Benchmark for L12 VIr3

Volume: expt.: 13.85 Å³/atom (diffraction); 13.83 Å³/atom (diffraction) | calculated: r²SCAN 13.82 Å³/atom; vdW-DF-C09 13.73 Å³/atom; LDA 13.37 Å³/atom; PBE 14.07 Å³/atom; MS2 13.62 Å³/atom; revPBE 14.2 Å³/atom; SG4 13.66 Å³/atom; WC 13.76 Å³/atom; PBEsol 13.66 Å³/atom; rVV10 14.45 Å³/atom; BEEF-vdW 14.19 Å³/atom; SOGGA 13.56 Å³/atom; HSE06 13.61 Å³/atom; HISS 13.45 Å³/atom
Lattice constant a: expt.: 3.81 Å (diffraction); 3.812 Å (L1_2) | calculated: PBEsol 3.795 Å; r²SCAN 3.809 Å